First-principles data

With PBEsol, we obtain for TiWPd2Si4 (#123) a lattice constant a of 4.140 Å and a lattice constant c of 6.451 Å.
With PBE, we obtain for lithium substituting for magnesium (site 2 of 2) in Mg4ZnO5 (#166) (substitution level 1/16) a lattice constant a of 3.011 Å, a lattice constant c of 36.95 Å, a mean distance from the doped site to its 6 nearest neighbours of 2.175 Å and a change in volume per atom of -0.375 %.
Calculations on sulfur substituting for carbon (site 1 of 2) in tungsten hemicarbide (#162) (substitution level 1/9) with r²SCAN yield a lattice constant a of 5.348 Å, a lattice constant c of 4.693 Å, a mean distance from the doped site to its 6 nearest neighbours of 2.360 Å and a change in volume per atom of 3.125 %.
Calculations on Cr substituting for Mo (next to 2 S and 4 Se) in MoSSe (Cm) (1 in 8) with PBE+D3(BJ) (remark: doubtful) yield a lattice constant a of 25.47 Å, a lattice constant b of 3.200 Å, a lattice constant c of 5.537 Å, a mean distance from the doped site to its 6 nearest neighbours of 2.402 Å and a change in volume per atom of -0.968 %.
Calculations on HfSSe (#156) (ε_biaxial = +1.5%, strain plane (0001)) with PBE+D3(BJ) yield a lattice constant a of 3.715 Å and a lattice constant c of 5.901 Å.
With r²SCAN, we obtain for Si3C2Ge (#119) a lattice constant a of 3.302 Å and a lattice constant c of 14.56 Å.
With r2SCAN+D3(BJ), we obtain for As substituting for Se (next to 3 Hf) in HfTaSe4 (P-3m1) (1 in 16) a lattice constant a of 3.606 Å, a lattice constant c of 12.38 Å, a mean distance from the doped site to its 3 nearest neighbours of 2.625 Å and a change in volume per atom of -1.155 %.
With PBEsol, we obtain for ScYAlN3 (#156) a lattice constant a of 3.180 Å, a lattice constant c of 7.705 Å, a density of 4.992 g/cm³, a mean distance to the nearest neighbour of 2.210 Å and a mean distance from Y to its 6 nearest neighbours of 2.340 Å.
With r²SCAN, we obtain for magnesium substituting for titanium (site 3 of 3) in Ti4Nb3Al9 (#123) (substitution level 1/8) a lattice constant a of 5.638 Å, a lattice constant c of 8.203 Å, a mean distance from the doped site to its 12 nearest neighbours of 2.860 Å and a change in volume per atom of 0.722 %.
With r²SCAN, we obtain for arsenic substituting for sulfur (site 2 of 3) in Sn2S3Se (#44) (substitution level 1/12) a lattice constant a of 7.430 Å, a lattice constant b of 7.473 Å, a lattice constant c of 10.67 Å, a mean distance from the doped site to its 3 nearest neighbours of 2.728 Å and a change in volume per atom of 0.499 %.
With PBEsol, we obtain for NaBaBi (#157) a lattice constant a of 8.566 Å and a lattice constant c of 5.106 Å.
With PBE, we obtain for L12 Pd3Fe a lattice constant a of 3.888 Å. In experiments on it, a = 3.84 Å (L1_2 (AuCu3 type)).
Calculations on bismuth oxyselenide (#139) with PBE yield a lattice constant a of 3.926 Å, a lattice constant c of 12.42 Å, a density of 9.175 g/cm³, a mean distance to the nearest neighbour of 2.538 Å and a mean distance from Bi to its 4 nearest neighbours of 2.341 Å. As measured, it has a = 3.88, c = 12.16 Å (tetragonal layered).
Calculations on a (010) film of Ti2GaSi (about 10 Å thick (on the ordered crystal's own axes)) with PBE yield a lattice constant a of 3.685 Å, a lattice constant b of 6.725 Å, a mean distance to the nearest neighbour of 2.558 Å and a height between the outermost atoms of 9.896 Å.
With PBEsol, we obtain for lead substituting for gallium in GaBSb2 (#156) (11.1% Pb-doped) a lattice constant a of 3.990 Å, a lattice constant c of 6.774 Å, a mean distance from the doped site to its 4 nearest neighbours of 2.801 Å and a change in volume per atom of 2.090 %.
With r²SCAN, we obtain for HfZr3C4 (#221) a lattice constant a of 4.694 Å.
With PBEsol, we obtain for TlGaPAs (#156) a lattice constant a of 4.094 Å, a lattice constant c of 6.835 Å, a density of 6.360 g/cm³, a mean distance to the nearest neighbour of 2.489 Å and a shortest distance between two atoms of 2.454 Å.
Calculations on oxygen substituting for nitrogen (site 2 of 2) in Hf5ZrN6 (#12) (16.7% O-doped) with PBEsol yield a lattice constant a of 5.525 Å, a lattice constant b of 9.538 Å, a lattice constant c of 5.515 Å, a mean distance from the doped site to its 6 nearest neighbours of 2.318 Å and a change in volume per atom of 0.208 %.
With PBE+D3(BJ), we obtain for bismuth substituting for tellurium in In4TeSeS2 (#160) (substitution level 1/4) a lattice constant a of 4.000 Å, a lattice constant c of 50.09 Å, a mean distance from the doped site to its 3 nearest neighbours of 2.923 Å and a change in volume per atom of -0.387 %.
With PBE+D3(BJ), we obtain for bromine substituting for sulfur (next to 3 In) in InGaS2 (#187) (25% Br-doped) a lattice constant a of 3.703 Å, a lattice constant c of 16.27 Å, a mean distance from the doped site to its 3 nearest neighbours of 2.871 Å and a change in volume per atom of 1.104 %.
With PBEsol, we obtain for InGaAlN3 (#156) a lattice constant a of 3.266 Å and a lattice constant c of 16.08 Å.
Calculations on Zn substituting for In in InPbTe2 (R-3m) (1 in 7) with PBE yield a lattice constant a of 4.481 Å, a lattice constant c of 22.52 Å, a mean distance from the doped site to its 6 nearest neighbours of 2.975 Å and a change in volume per atom of -1.797 %.
With PBEsol, we obtain for TaNbAsP (#44) a lattice constant a of 3.360 Å, a lattice constant b of 3.388 Å, a lattice constant c of 11.46 Å, a density of 9.665 g/cm³, a mean distance to the nearest neighbour of 2.539 Å and a shortest distance between two atoms of 2.510 Å.
Calculations on zinc substituting for copper in sulvanite-type copper tantalum sulfide (8.33% Zn-doped) with PBEsol yield a lattice constant a of 5.452 Å, a mean distance from the doped site to its 4 nearest neighbours of 2.394 Å and a change in volume per atom of 0.216 %.
Calculations on MgZnTe2 (#8) with PBE yield a lattice constant a of 14.86 Å, a lattice constant b of 4.473 Å, a lattice constant c of 7.804 Å and a β of the conventional cell of 99.82 °.
With PBEsol, we obtain for antimony substituting for silicon in Si4GeC3 (#215) (substitution level 1/16) a lattice constant a of 4.692 Å, a mean distance from the doped site to its 4 nearest neighbours of 2.244 Å and a change in volume per atom of 2.440 %.
Calculations on boron monophosphide (#160) with r2SCAN+rVV10 yield a lattice constant a of 3.203 Å and a lattice constant c of 11.25 Å.
Calculations on germanium substituting for gallium (site 1 of 2) in Ga4AlBi5 (#8) (substitution level 1/12) with PBEsol yield a lattice constant a of 7.779 Å, a lattice constant b of 22.44 Å, a lattice constant c of 4.496 Å, a mean distance from the doped site to its 4 nearest neighbours of 2.784 Å and a change in volume per atom of 0.775 %.
With PBEsol, we obtain for W2GeSiO8 (Cmmm) a lattice constant a of 6.415 Å, a lattice constant b of 6.625 Å and a lattice constant c of 5.575 Å.
With PBE, we obtain for Nb3Mo4 (#12) a lattice constant a of 10.23 Å, a lattice constant b of 3.208 Å, a lattice constant c of 7.178 Å, a density of 9.430 g/cm³, a mean distance to the nearest neighbour of 2.756 Å and a β of the conventional cell of 97.87 °.
With PBEsol, we obtain for TiN (P63/mmc) a lattice constant a of 2.910 Å, a lattice constant c of 5.065 Å, a density of 5.532 g/cm³, a mean distance to the nearest neighbour of 2.104 Å and a shortest distance between two atoms of 2.104 Å. In the lab, TiN (face-centred cubic, Fm-3m) shows a density of 5.43 g/cm³.
With PBEsol, we obtain for chlorine substituting for nitrogen (next to 3 Ti and 3 V) in ZrTiVN3 (#156) (16.7% Cl-doped) a lattice constant a of 3.062 Å, a lattice constant c of 8.069 Å, a mean distance from the doped site to its 6 nearest neighbours of 2.677 Å and a change in volume per atom of 10.99 %.